First-principles data

MgSO4 (space group Cmcm) by PET-OMAD-S (machine-learned potential) (remark: without LO-TO splitting) → top zone-centre optical mode 1243 cm⁻¹ [measured: MgSO4 (Pnma): highest zone-centre phonon 1256 cm⁻¹ (powder, Raman spectroscopy)]